Computed values

DFT (PBEsol) gives alpha-cristobalite GeO2 (sheared by +2.4% between the [100] and [001] axes) a theoretical band gap of 3.37 eV. When unstrained GeO2 (rutile, P42/mnm) is measured, the band gap is 4.68 eV.
r2SCAN-L gives intermetallic Pt2Cu3Ga2 [R3m] (ε = +3% along [0001], all other strain components zero) a theoretical band gap of 0.00 eV.
DFT (r2SCAN) gives CaPt2GaPb [P4/nmm] a theoretical band gap of 0.00 eV.
HISS predicts that the osmium gold silicide Os2Au5Si [Pbam] has a theoretical band gap of 0.00 eV.
PBEsol+DMFT gives FeNiAl2 [P4/mmm] a theoretical band gap of 0.00 eV.
rev-vdW-DF2 predicts that IrBaSiO6 [P312] (sheared by +6.75% between the [0001] and [11-20] axes) has a theoretical band gap of 0.00 eV.
DFT-LDA predicts that the vanadium nickel silicide VNiSi [Pnma] has a theoretical band gap of 0.00 eV.
DFT (PBEsol) predicts that the titanium vanadium silicide TiVSi [P4/nmm] (in the HfVSi lattice) has a theoretical band gap of 0.00 eV.
hybrid DFT (HSE06) gives intermetallic PtSn4 [Ccce] (sheared by +0.75% between the [010] and [001] axes) a theoretical band gap of 0.00 eV. When unstrained PtSn4 (orthorhombic PtSn4 type, Ccce) is measured, the band gap is 0 eV (metallic, no gap).
r2SCAN0 predicts that the copper cadmium tin telluride Cu2CdSnTe4 [I-42m] has a theoretical band gap of 1.43 eV.
SCAN predicts that Sn2Pb2STe3 [P4/mmm] has a theoretical band gap of 0.00 eV.
TASK gives La2Pd2Au3 [C2/m] a theoretical band gap of 0.00 eV.
LAK gives Cu4Al [P213] (+1% biaxial strain in the (001) plane) a theoretical band gap of 0.00 eV.
r2SCAN+rVV10 predicts that ZnSnGe2O6 [R3] has a theoretical band gap of 2.92 eV.
hybrid DFT (HSE06) gives intermetallic ZrTa2Ti3Sn3 [Amm2] (in the Hf2ZrTi3Sn3 lattice) a theoretical band gap of 0.00 eV.
BEEF-vdW predicts that SnFeTh2N2As2 [P-4m2] has a theoretical band gap of 0.00 eV.
HISS gives C14H10N4Te4 [P-1] (under an applied pressure of 1 GPa) a theoretical band gap of 0.00 eV.
HSE06+D3(BJ) gives C6N6O3 [P2_1] (under biaxial strain of +1.5% in the (001) plane) a theoretical band gap of 3.78 eV.
HISS gives the lead mercury sulfide PbHg3S4 [P-43m] a theoretical band gap of 1.41 eV.
DFT (r2SCAN) predicts that MgHg3S2Se2 [R3m] (+2% biaxial strain in the (0001) plane, other dimensions held) has a theoretical band gap of 0.00 eV.
SCAN predicts that the calcium silver germanide CaAg2Ge2 [I4/mmm] (under biaxial strain of +4.5% in the (001) plane) has a theoretical band gap of 0.00 eV.
DFT (r2SCAN) predicts that the sodium lanthanum ruthenium oxide Na2LaRuO6 [Fm-3m] has a theoretical band gap of 0.00 eV.
M06-HF predicts that the magnesium boride MgB4 [Pnma] (+2.4% equibiaxial strain in (100), other strain components zero) has a theoretical band gap of 3.95 eV.
hybrid DFT (HSE06) predicts that Zn2Pb2GeO8 [C2/m] has a theoretical band gap of 1.78 eV.